Relaxed structures from a DFT study of Li on Mg's site in MgAl2O4 (Fd-3m)

They can include metastable forms and reference structures, such as a clean host or a free molecule. Learned potentials proposed many of the starting structures, and made any amorphous part.

A periodic cell (Al24LiMg11O48, charge +1, net moment 2 μB), relaxed in HSE06 with forces of up to 0.16 eV/Å left:
84
Lattice="-8.0847 -4.0424 4.0424 -4.0424 4.0424 8.0847 -4.0424 8.0847 -4.0424" pbc="T T T"
Al -4.042 6.072 -2.022
Al -6.048 8.078 -2.02
O -5.952 6.157 -1.922
O -9.996 3.932 -0.114
O -4.141 6.158 -0.116
O -5.952 7.964 -0.112
Al -2.114 1.996 0.02
Al -8.106 4.044 -0.001
Al -6.051 6.056 -0.019
O -3.955 1.904 0.116
O -6.181 4.155 0.113
O -7.966 5.957 0.118
Li -11.195 4.804 0.945
Mg -7.064 1.014 1.004
Mg -7.068 9.089 0.996
O -3.933 0.104 1.913
O -10.214 1.888 1.912
O -2.138 1.912 1.904
O -7.967 4.166 1.912
O -6.146 5.954 1.904
Al -4.049 2.007 2.038
Al -6.05 4.037 2.008
Al -7.998 6.047 2.002
O -8.187 -0.123 2.14
O -5.956 2.133 2.133
O -12.241 3.925 2.133
O -4.146 3.92 2.123
O -8.22 7.953 2.118
O -9.943 6.234 2.181
Mg -5.057 -1.018 3.04
Mg -9.115 3.058 3.007
Mg -5.035 7.083 3.014
O -8.228 -1.852 3.88
O -9.965 -0.142 3.939
O -4.154 2.13 3.938
O -5.942 3.947 3.922
O -8.211 6.164 3.914
O -10.006 7.952 3.904
Al -8.066 0.094 4.044
Al -6.056 2.057 4.031
Al -12.126 4.042 4.02
Al -4.025 4.033 4.028
Al -8.08 8.078 4.043
O -7.975 1.949 4.145
Al -10.124 6.046 4.125
O -6.177 8.171 4.149
O -7.978 9.972 4.149
O -6.179 0.131 4.153
O -10.213 4.165 4.156
O -12.009 5.958 4.156
Mg -11.114 1.007 5.06
Mg -7.072 5.04 5.05
Mg -11.129 9.089 5.054
O -7.966 0.131 5.941
O -6.172 1.952 5.949
O -12.013 4.157 5.943
O -3.931 4.164 5.945
O -7.967 8.168 5.95
Al -6.077 0.098 6.046
O -10.221 5.955 5.978
Al -6.06 8.084 6.049
Al -8.092 2.054 6.064
Al -10.117 4.036 6.072
Al -12.145 6.06 6.072
Al -14.146 8.081 6.077
O -9.99 2.131 6.166
O -8.202 3.946 6.178
O -14.048 6.161 6.172
O -5.929 6.161 6.198
O -12.238 7.968 6.173
Mg -9.082 -1.017 7.061
Mg -5.035 3.052 7.086
Mg -9.109 7.083 7.088
O -8.189 2.126 7.967
O -10.002 3.92 7.974
O -12.243 6.164 7.981
Al -10.09 2.007 8.074
Al -8.101 4.026 8.097
Al -14.149 6.076 8.081
O -10.207 0.105 8.19
O -12.008 1.908 8.167
O -6.182 4.159 8.191
O -10.219 1.916 9.987
Al -12.102 2.011 10.019

A periodic cell (Al24LiMg11O48, charge +1), relaxed in DD-RSH-CAM with forces of up to 0.17 eV/Å left:
84
Lattice="-8.0847 -4.0424 4.0424 -4.0424 4.0424 8.0847 -4.0424 8.0847 -4.0424" pbc="T T T"
Al -4.021 5.953 -2.034
O -5.922 6.203 -1.927
O -5.926 7.984 -0.153
O -9.976 3.907 -0.136
O -4.144 6.199 -0.143
Al -2.126 2.014 0.008
Al -8.093 4.042 -0.011
Al -6.07 6.065 -0.01
O -3.966 1.901 0.111
O -6.177 4.173 0.096
O -7.97 5.962 0.094
Li -10.747 5.162 0.89
Mg -7.074 0.998 1.019
Mg -7.069 9.101 1
O -3.972 0.114 1.905
O -10.213 1.88 1.919
O -2.153 1.898 1.894
O -7.969 4.171 1.892
O -6.173 5.961 1.882
Al -2.133 0.009 2.005
Al -4.079 2.033 2.02
Al -6.075 4.052 2.008
Al -8.093 6.073 2.011
Al -10.097 8.084 2.028
O -5.964 2.14 2.134
O -4.163 3.927 2.114
O -9.977 6.203 2.141
O -8.18 7.981 2.13
O -8.179 -0.179 2.186
O -12.29 3.873 2.178
Mg -5.089 -1.015 3.034
Mg -9.107 3.064 3.01
Mg -5.068 7.07 3.024
O -8.252 -1.867 3.925
O -9.981 -0.131 3.936
O -4.156 2.127 3.914
O -5.943 3.938 3.917
O -8.182 6.172 3.927
O -9.979 7.976 3.934
Al -6.056 2.042 4.049
Al -4.034 4.019 4.015
Al -10.102 6.067 4.021
Al -8.073 8.063 4.024
Al -8.079 0.112 4.078
Al -12.112 4.059 4.136
O -6.194 0.129 4.158
O -7.974 1.948 4.154
O -10.232 4.155 4.157
O -12.014 5.937 4.158
O -6.16 8.181 4.18
O -7.958 9.97 4.175
Mg -7.072 5.042 5.049
Mg -11.112 9.092 5.045
Mg -11.114 1.018 5.053
O -7.977 0.131 5.947
O -3.934 4.15 5.931
O -10.226 5.94 5.94
O -6.176 1.921 5.952
O -12.014 4.151 5.971
O -7.958 8.154 5.959
Al -8.075 2.038 6.076
Al -10.099 4.047 6.066
Al -12.121 6.075 6.072
Al -14.143 8.068 6.067
Al -6.052 8.063 6.069
O -9.985 2.14 6.169
O -8.2 3.936 6.185
O -14.026 6.161 6.171
O -5.916 6.151 6.203
O -12.231 7.968 6.166
Mg -9.087 -1.023 7.065
Mg -5.039 3.03 7.092
Mg -9.13 7.061 7.068
O -8.195 2.137 7.974
O -10.003 3.918 7.97
O -12.228 6.165 7.976
Al -10.089 2.002 8.062
Al -8.117 4.031 8.078
Al -14.135 6.071 8.082
O -10.22 0.105 8.185
O -12.011 1.894 8.16
O -6.195 4.163 8.206
O -10.237 1.898 9.978
Al -12.112 1.976 9.982
